SOGGA run on LaNiGa3 (I4mm) finished: min. optical phonon freq. at Γ (imag. as negative) = 85.00 cm-1
LDA run on LaH2Br (R-3m) finished: mean atomic volume = 17.5 Å³/atom
HSE06 run on Cu3AgSi2Se6 (P1) finished: average distance from Ag to its 4 nearest neighbors = 2.644 Å
AM05 run on Y2FeZnC (P4/mmm) finished: E_f = -0.35 eV atom⁻¹
HSE06 run on cubic BaF2, (110) biaxial strain, ε = -1.6% finished: theoretical Eg^dir = 8.944 eV [lab value: unstrained BaF2 (Fm-3m): smallest direct gap 11.0 eV (far-UV reflectance)]
PBE0-1/3 run on Al2Te5 (I4/m), in the unit cell of In2Te5 finished: theoretical Eg = 2.94 eV
r2SCAN run on Mg6Se5O (P31m) finished: highest Γ-point phonon frequency of the simulation cell = 472.7 cm-1, enthalpy of mixing ΔH_mix from the P63mc end members MgSe and MgO = 63.07 meV atom⁻¹
r2SCAN run on MnCu5 (Cmmm) finished: calculated density = 8.579 g cm⁻³, nearest-neighbor distance averaged over all atoms = 2.545 Å, a = 3.649 Å, length of lattice vector b = 10.85 Å, lattice parameter c = 3.646 Å, avg. NN distance at the Cu site (12 neighbors) = 2.569 Å
r²SCAN+D3(BJ) run on SrPtTeO6 (P312), (0001) biaxial strain, ε = -1.5% finished: mean atomic volume = 13.9 Å³/atom
PET-MAD-S 1.6+D3(BJ) (machine-learned potential) run on HHgCl3 (P-1) finished: polycrystalline shear modulus in the Voigt-Reuss-Hill approximation = 4.38 GPa, Hill-averaged Young's modulus = 11.50 GPa, Poisson's ratio (Hill) = 0.312
r2SCAN run on ScBiO3 (C2/m) finished: mean atomic volume = 14.3 Å³/atom [lab value: ScBiO3 (C2): volume 13.73 Å³/atom (diffraction)]
r²SCAN-L run on B3AlN3As (Pm) finished: mean atomic volume = 10.1 Å³/atom